Within DFT (LDA), wurtzite ZnO alloyed with Na and Y at 4.17% and 4.17% of the cation sites, respectively (0 GPa, Zn$_{44}$Na$_2$Y$_2$O$_{48}$ quasirandom supercell, single configuration) (remark: not checked against measurements) is found to have a lattice constant a of 3.227 Å and a lattice constant c of 5.156 Å.
Within DFT (LDA), the ferroelectric orthorhombic phase of HfO$_2$ with 75% Zr on cation sites, the dopants filling neighbouring cation layers perpendicular to [010] one after another (σ = 0, Zr$_{24}$Hf$_8$O$_{64}$ supercell) is found to have a lattice constant a of 5.205 Å, a lattice constant b of 5.007 Å and a lattice constant c of 5.022 Å.
Within DFT (LDA), a superlattice of alternating rutile TiO$_2$ and ZrO$_2$ layers in the (101) orientation (layer thicknesses of 2 and 1 cation planes, stress-free P21/c structure, axes labeled as in ideal rutile) (remark: not checked against measurements; the rutile cell can't hold a distortion that may lower it) is found to have a lattice constant a of 4.621 Å, a lattice constant b of 4.649 Å, a lattice constant c of 3.029 Å, a volume per formula unit of 32.54 Å³ and a largest deviation of a cell angle from 90° of 0.2 degrees.
Within DFT-PBEsol, Hf2Zn (I4/mmm) is found to have a lattice constant a of 3.196 Å and a lattice constant c of 11.193 Å. Experimentally, Hf2Zn (I4/mmm) has a = 3.25, c = 11.21 Å (MoSi2 type).
polar orthorhombic (Pca21) HfO2 with Al on 6.25% of the cation sites and V on 6.25% of the cation sites (stress-free, one quasi-random Hf28Al2V2O64 cell) was studied in DFT (r2SCAN) (remark: not checked against measurements), where its lattice constant a equals 5.326 Å, its lattice constant b equals 4.970 Å and its lattice constant c equals 5.045 Å.
Within RPBE, delta-Pd2Al3 (P-3m1) is found to have a lattice constant a of 4.2769 Å and a lattice constant c of 5.238 Å. Experimentally, it has a = 4.219, c = 5.161 Å (D5_13).
Within RPBE, the Li-Mg-Tl compound Li$_2$MgTl (Fm$\bar{3}$m, No. 225) is found to have a lattice constant a of 6.892 Å. In the lab, it shows a = 6.803 Å (diffraction).
Within DFT-PBEsol, Ruddlesden-Popper Sr2TiO4 with 2 La for Sr and 2 Sc for Ti in 4 formula units (lowest arrangement found, stress-free, space group Pc, the ideal Ruddlesden-Popper cell's axes a ≤ b) (remark: not checked against measurements) is found to have a lattice constant a of 3.967 Å, a lattice constant b of 3.967 Å, a lattice constant c of 12.421 Å, a volume per formula unit of 97.74 Å³, a mean bond angle at the anions that join octahedra of 170.8 degrees and a largest deviation of a cell angle from 90° of 0.4 degrees.